Calculated properties

compound; space group; case; functional; remark; result; measured
monoclinic rubidium aluminum phosphide RbAlP; C2/m, #12; uniaxial strain ε = +0.8% along [010]; HSE06; -; "calculated smallest direct gap 1.607 eV; hole mass (harmonic mean over directions) 0.467 m_e; energy relative to the unstrained cell 0.348 meV/atom; uniaxial stress, positive in tension 0.532 GPa"; -
bismuthinite (bismuth(III) sulfide); Pnma, #62; -; vdW-DF-cx; -; calculated smallest direct gap 1.350 eV; Bi2S3 (Pnma): smallest direct gap 1.7 eV (electrodeposited film)
tetragonal K₂HgSiTe₄; I4̄2m, #121; under uniaxial strain of +1.5% in the [001] direction, other dimensions fixed; r2SCAN; -; calculated smallest direct gap 1.182 eV; -
MgPSe3; R-3; -; HSE06+D3(BJ); -; calculated smallest direct gap 3.040 eV; -
SrCaNI; R-3m; -; BEEF-vdW; -; calculated smallest direct gap 2.236 eV; -
triclinic C₁₁H₂₄Cl₆Ga₂Te₂; P1̄, #2; -; mBEEF; -; calculated smallest direct gap 4.482 eV; -
orthorhombic barium calcium titanium oxide BaCaTi₂O₆; Pmm2, #25; +2.4% biaxial strain in (100), no Poisson relaxation; TASK; -; calculated smallest direct gap 3.654 eV; -
spinel CdIn2O4; Fd-3m; at 4 GPa; PBEsol; -; calculated smallest direct gap 1.138 eV; -
rhombohedral Pb₄MgS₂Se₃; R3̄m, #166; -; PBE0; -; calculated smallest direct gap 1.468 eV; -
Cs2CaZn2S4; C2/m; +2% uniaxial strain along [010]; DSH+SOC; -; calculated smallest direct gap 4.478 eV; -
C10H22MgN4O16P4; P-1; at 2 GPa; HSE06+D3(BJ); -; "calculated smallest direct gap 5.680 eV; hole mass (harmonic mean over directions) 6.677 m_e"; -
thiourea (CH₄N₂S); Pnma, #62; -; LDA; -; calculated smallest direct gap 3.311 eV; -
scheelite-type barium molybdate; I4₁/a, #88; +1.5% (001) biaxial strain; B3PW91; -; calculated smallest direct gap 5.981 eV; unstrained BaMoO4 (I41/a): band gap 4.43 eV (Urbach fit of absorption edge)
triclinic C₄H₅N₃O₅; P1̄, #2; +1.5% biaxial strain in (001), no Poisson relaxation; r²SCAN+D3(BJ); -; calculated smallest direct gap 2.901 eV; -
monoclinic CH₃BCl₅NSi; P2₁/m, #11; -; B3LYP; -; calculated smallest direct gap 6.886 eV; -
Rb4AuH3; Fmmm; -; r²SCAN50; doubtful: the cells may differ in a second way, such as a distortion that only some of them made, so their differences needn't come from the stated change; calculated smallest direct gap 4.381 eV; -
triclinic C₃₄H₄₂N₆NiS₄; P1̄, #2; pressure: 1 GPa; HSE06+D3(BJ); -; calculated smallest direct gap 1.344 eV; -
B8 magnesium telluride; -; +3% (0001) biaxial strain; AM05; -; calculated smallest direct gap 1.218 eV; unstrained MgTe (F-43m): band gap 3.5 eV (quoted in the Experimental column of Table 1)
triclinic C₁₂H₄I₄Se₂S₄; P1̄, #2; -; ωB97X; -; calculated smallest direct gap 3.523 eV; -
rhombohedral Ga₃N₂As; R3, #146; pressure: 3 GPa; HSE06; -; calculated smallest direct gap 0.629 eV; -
CaO2; I4/mmm; at 8 GPa; DD-RSH-CAM; -; calculated smallest direct gap 6.953 eV; -
tetragonal potassium silver carbide KAgC₂; P4₂/mmc, #131; -; HSE06; -; "calculated smallest direct gap 3.846 eV; median energy of the optical transitions 7.551 eV"; -
tetragonal cadmium zinc oxide CdZn₄O₅; I4/mmm, #139; +2% (001) biaxial strain; HSE06; -; calculated smallest direct gap 2.902 eV; -
hexagonal germanium carbide; P6₃/mmc, #194; uniaxial strain ε = -3.6% along [0001]; HSE06; -; calculated smallest direct gap 0.953 eV; -
wolframite indium tantalate; P2/c, #13; uniaxial strain ε = -2% along [100]; LAK; -; calculated smallest direct gap 4.606 eV; -
monoclinic MgCd₃TeSe₃; Cm, #8; -; r2SCAN; -; calculated smallest direct gap 1.246 eV; -
rhombohedral magnesium mercury sulfide MgHg₃S₄; R3m, #160; +1.6% (0001) biaxial strain; evGW0@r²SCAN; -; calculated smallest direct gap 0.751 eV; -
wurtzite SiGe; -; -; HSE06@PBE; -; calculated smallest direct gap 1.070 eV; -
orthorhombic tin(II) telluride; Pnma, #62; sheared by +3.6% between the [010] and [001] axes; HSE06; -; calculated smallest direct gap 0.959 eV; unstrained SnTe (rock-salt, Fm-3m): band gap 0.3 eV (0 K, direct)
orthorhombic cadmium beryllium selenide Cd₃Be₂Se₅; Imm2, #44; -; PBEsol; -; calculated smallest direct gap 1.192 eV; -
tetragonal potassium copper gold carbide K₂CuAuC₄; P4/mmm, #123; cell parameters taken from Rb₂CuAuC₄; DSH; -; calculated smallest direct gap 4.421 eV; -
monoclinic Cd₂Zn₂Se₃Te; C2, #5; +1% biaxial strain in (001), no Poisson relaxation; evGW0@r²SCAN; -; calculated smallest direct gap 1.719 eV; -